{"formula": "Ag5Ga4", "sg": "I4/mmm", "xc": "r2SCAN meta-GGA", "DOS within ~0.2 eV of E_F [states/eV per atom]": 0.296}
{"formula": "Zr3Pt3Ge2Si", "sg": "P-62m", "xc": "GGA-PBEsol", "remark": "without LO-TO splitting", "highest-frequency Γ mode without LO–TO splitting [cm-1]": 314}
{"formula": "PdAu6Sn", "sg": "I4/mmm", "xc": "r²SCAN+D3(BJ)-ATM", "DOS within ~0.2 eV of E_F [states/eV per atom]": 0.248}
{"formula": "TiW2Mn", "sg": "P4/nmm", "case": "biaxially strained by +2.4% in the (001) plane, cell otherwise fixed", "xc": "vdW-DF", "DOS within ~0.2 eV of E_F [states/eV per atom]": 0.614}
{"formula": "NiTi austenite", "xc": "DFT-LDA", "DOS within ~0.2 eV of E_F [states/eV per atom]": 1.406, "average Fermi velocity [10⁵ m/s]": 3.387}
{"formula": "In2AlGaP2As2", "sg": "P1", "xc": "r2SCAN meta-GGA", "E_f [eV per atom]": -0.45}
{"formula": "BeCdSi2As4", "sg": "I-4", "xc": "r2SCAN meta-GGA", "V/N [Å³/atom]": 21.4}
{"formula": "rosiaite-type NiSb2O6", "case": "at 3 GPa", "xc": "r2SCAN meta-GGA", "largest atomic spin magnetic moment [μB]": 1.712, "expt.": "NiSb2O6 (P42/mnm) at ambient pressure: ordered moment 1.6 μB (for Ni, 1.5 K, neutron powder diffraction)"}
{"formula": "MoTi2NbN4", "sg": "R3m", "xc": "TPSS", "remark": "doubtful: it includes the strain energy of another functional's geometry", "E_f [eV per atom]": -1.16}
{"formula": "Sn4Si7C", "sg": "Pm", "case": "-1% biaxial strain in the (010) plane", "xc": "PET-OMAD-S (machine-learned potential)", "V/N [Å³/atom]": 21.7}
{"formula": "Y2WMoSi2C", "sg": "Cm", "case": "+1% uniaxial strain along [001]", "xc": "HSE06 hybrid DFT", "calculated electronic band gap [eV]": 0.00}
{"formula": "Sb3Te4", "sg": "P63/m", "xc": "HSE06 hybrid DFT", "E_f [eV per atom]": 0.07}
{"formula": "coesite (SiO2)", "sg": "C2/c", "xc": "G0W0+BSE", "index of refraction at 589 nm (excitons included)": 1.601, "expt.": "refractive index 1.59 (coesite, at 589 nm, mean index)"}
{"formula": "NaCaTlGe", "sg": "F-43m", "xc": "GGA-PBEsol", "incompressibility [GPa]": 36}
{"formula": "Ta6Mo", "sg": "I4/mmm", "case": "(110) biaxial strain, ε = -4.5%", "xc": "GGA-PBEsol", "DOS within ~0.2 eV of E_F [states/eV per atom]": 1.119, "E(ε) − E(0) [meV/atom]": 74.61, "mean biaxial stress (tension positive) [GPa]": -16.29}
{"formula": "AsOF", "sg": "Cc", "case": "at 2 GPa", "xc": "rVV10", "V/N [Å³/atom]": 14.9}